DFT results

According to PBEsol, monoclinic ZrHfSr2N4 in C2/m, No. 12 (under uniaxial strain of +3% in the [100] direction) has a maximum first-shell bond length around hafnium of 2.254 Å and a mean ε_trans of -0.513 %. At the PET-OMat-S (machine-learned potential) level, monoclinic ordered HgS0.5Se0.5 in Cm, No. 8 shows an average volume per atom of 28.9 A^3/atom. According to PBE+D3(BJ), hexagonal ordered AlSe0.5S0.5 in P-6m2, No. 187 (+2.4% biaxial strain parallel to (0001)) has a total (electronic + ionic) dielectric constant of 8.3. According to SevenNet-0 (machine-learned potential), CdSiSb2 in P4/mmm has a second-order elastic constant C11 of 44.79 GPa, a second-order elastic constant C12 of 27.51 GPa, a second-order elastic constant C13 of 15.23 GPa, a second-order elastic constant C33 of 24.90 GPa and a second-order elastic constant C44 of -16.15 GPa. At the PET-OMat-S (machine-learned potential) level, hexagonal InAuNi in P63/mmc, No. 194 shows a lowest zone-center optical phonon frequency (negative if imaginary) of -40.29 cm-1. At the PBE level, trigonal Sn6Cu5Co in P-3m1, No. 164 (under uniaxial strain of -1% in the [1-100] direction) shows a mean ε_trans of 0.370 %. According to RPBE, rhombohedral NbTaLi2Se6 in R3, No. 146 has a theoretical minimum direct band gap of 0.863 eV. At the GW (G0W0 from PBE) level, cubic BeO in F-43m, No. 216 shows a theoretical minimum direct band gap of 10.16 eV. Measurements on BeO (wurtzite, P63mc) find a band gap of 10.6 eV. At the PET-MAD-S 1.6 (machine-learned potential) level, rhombohedral GeBi2Te4 in R-3m, No. 166 shows an average volume per atom of 31.6 A^3/atom. Experiment gives it a volume of 29.61 Å³/atom (diffraction). According to HSE06@PBE, monoclinic Hg2BaSi2Se7 in Pc, No. 7 (+3% biaxial strain parallel to (001)) has a theoretical bandgap energy of 1.89 eV. At the PBE level, a nanosheet of GeBi2Se2Te2 (in-plane uniaxial ε = -1%, ⊥ shortest lattice translation) shows a mean nearest-neighbour (NN) spacing of 2.943 Å, a thickness t measured between outermost atomic centres of 10.89 Å, a minimum distance from Se to its nearest neighbors of 2.892 Å, a maximum first-shell bond length around selenium of 3.285 Å and an in-plane lateral strain of 0.139 %. According to EAM (force field), monoclinic Al5Cu3 in Pm, No. 6 (uniaxial strain ∥ [100]: +2%, transverse dimensions constant) has an E(ε) − E(0) of 2.903 meV per atom and a σ_uniaxial (tensile > 0) of 3.035 GPa. At the revPBE level, L12 Ti3Au shows a theoretical bandgap energy of 0.00 eV. Measurements on Ti3Au (A15, Pm-3n) find a band gap of 0 eV (a metal, no gap). At the MACE-MPA-0 (machine-learned potential) level, rhombohedral CrTi4C5 in R-3m, No. 166 (-1% biaxial strain parallel to (0001)) shows an average volume per atom of 9.6 A^3/atom. According to PBE, monoclinic TaInSr2O6 in C2/m, No. 12 has an average volume per atom of 13.9 A^3/atom. In the lab, it shows a volume of 13.61 Å³/atom (diffraction). According to r2SCAN, Sr5Fe2BiO10 in I4/mmm has a total magnetic moment per atom of 0.50 μB per atom. According to PBE, In2Y3Al3N8 in Cm (remark: doubtful) has a mh* (harmonic average over directions) of 1.610 m_e. At the PET-MAD-S 1.6 (machine-learned potential) level, cubic In4CN3 in Pm-3m, No. 221 shows a vL (polycrystal) of 5.966 km s⁻¹, a transverse elastic wave velocity in the polycrystal of 3.298 km s⁻¹ and a ΘD (elastic) of 466.8 K. At the PET-OMat-S (machine-learned potential) level, ReO3-type WO3 (-1.5% biaxial strain parallel to (001)) (remark: without LO-TO splitting) shows a maximum zone-center phonon frequency (no LO-TO splitting) of 718 cm-1. At the PBE level, monoclinic Sn2CuZnO6 in Cm, No. 8 shows an average volume per atom of 13.7 A^3/atom. According to SevenNet-0 (machine-learned potential), orthorhombic AlGaIn3P5 in Imm2, No. 44 ([100]–[010] shear strain: +5.4%) has an E(ε) − E(0) of 5.350 meV per atom and a τ of 1.324 GPa. According to PET-OMat-S (machine-learned potential), tetragonal Co6WAl in P4/mmm, No. 123 has a GH of 101.7 GPa, an E_VRH of 259.5 GPa, a second-order elastic constant C11 of 270.9 GPa, a second-order elastic constant C12 of 150.8 GPa, a second-order elastic constant C13 of 158.9 GPa and a second-order elastic constant C33 of 257.6 GPa. According to PBEsol, InGa3As3Sb in Amm2 (+4.5% shear strain between [010] and [100]) (remark: without LO-TO splitting) has a maximum zone-center phonon frequency (no LO-TO splitting) of 253 cm-1. At the PBE level, trigonal CeOTe in P3m1, No. 156 (+0.8% biaxial strain parallel to (11-20)) shows an ε⊥ (normal to the (11-20) plane) of -0.577 %. According to HSE06@PBE, rhombohedral ZnK4P2 in R-3m, No. 166 has a theoretical bandgap energy of 1.62 eV. At the LDA level, monoclinic ordered Mg0.2Zn0.8O in Cm, No. 8 (-3.6% (100) biaxial strain, out-of-plane dimension fixed) shows a mh* (harmonic average over directions) of 0.590 m_e. According to MACE-MPA-0 (machine-learned potential), monoclinic Zr2HfGeO8 in P2/m, No. 10 has an average volume per atom of 10.9 A^3/atom. According to rev-vdW-DF2, hexagonal NbCrS4 in P-6m2, No. 187 (+1% (0001) biaxial strain, out-of-plane dimension fixed) (remark: doubtful) has an electronic density of states near the Fermi level (within about 0.2 eV) of 0.513 states/eV per atom, an E(ε) − E(0) of 2.740 meV per atom and an average in-plane normal stress (+ tensile, − compressive) of 2.347 GPa. At the r2SCAN level, Mn2Ir3Pt3B2 in P4mm shows a ΔHf of -0.24 eV atom⁻¹. According to PBE+D3, rhombohedral Al6GaN7 in R3m, No. 160 (at 20 GPa) has a mh* (harmonic average over directions) of 0.761 m_e. At the PBEsol level, GaInPSb in R3m (+1.6% uniaxial strain along [0001], other dimensions held) shows a mean nearest-neighbour (NN) spacing of 2.491 Å, a minimum distance from Sb to its nearest neighbors of 2.627 Å and a maximum first-shell bond length around antimony of 2.851 Å. According to PBE, w-BN in P63mc (-2.25% biaxial strain in the (0001) plane, other dimensions held) has an E(ε) − E(0) of 22.29 meV per atom and an average in-plane normal stress (+ tensile, − compressive) of -26.46 GPa.